DFT results

compound  space group  system  method  remark  result  experiment
Zn₅S₂SeTe₂  Cm  neutral tellurium-site vacancy (site 2 of 2), cell size N_atoms = 30  DFT-HSE06  -  computed widest gap in the density of states around EF 2.160 eV; computed energy separation between the highest filled and lowest empty states 2.160 eV  -
cubic strontium titanium trioxide  -  substitutional germanium on the titanium site, 1/8 substitution  DFT-PBEsol  -  computed widest gap in the density of states around EF 1.914 eV; computed energy separation between the highest filled and lowest empty states 1.914 eV  undoped SrTiO3 (cubic perovskite, Pm-3m): band gap 3.2 eV
ScAl₄N₅  I4̄m2  neutral aluminum self-interstitial, cell size N_atoms = 50  DFT-HSE06  -  computed widest gap in the density of states around EF 1.696 eV; computed energy separation between the highest filled and lowest empty states 0.709 eV; total spin magnetic moment of the cell 1 μB; max. atomic spin moment ms 0.226 μB  Sc0.20Al0.80N (wurtzite, P63mc): band gap 5.4 eV (film, optical absorption)
BeHgZn₂S₄  R3m  -  DD-RSH-CAM  -  computed widest gap in the density of states around EF 2.377 eV; computed energy separation between the highest filled and lowest empty states 2.377 eV  -
MgZn3Si2O8  Imm2  Li substituting for Mg, 1 in 4  DFT (LDA)  doubtful: the moment doesn't fit the electron count, so bands are partly filled on this k-mesh  computed widest gap in the density of states around EF 2.588 eV; computed energy separation between the highest filled and lowest empty states 0.000 eV  -
RaCd₂As₂  P3̄m1  -  sX-LDA  -  computed widest gap in the density of states around EF 0.422 eV; computed energy separation between the highest filled and lowest empty states 0.422 eV  -
NaH₂I  P2₁/m  -  DD-RSH-CAM  -  computed widest gap in the density of states around EF 7.356 eV; computed energy separation between the highest filled and lowest empty states 7.356 eV  -
Y3ScO6  R-3  Ir substituting for Sc (site 1 of 2), 1 in 4  M06-SX  -  computed widest gap in the density of states around EF 4.585 eV; computed energy separation between the highest filled and lowest empty states 4.585 eV  -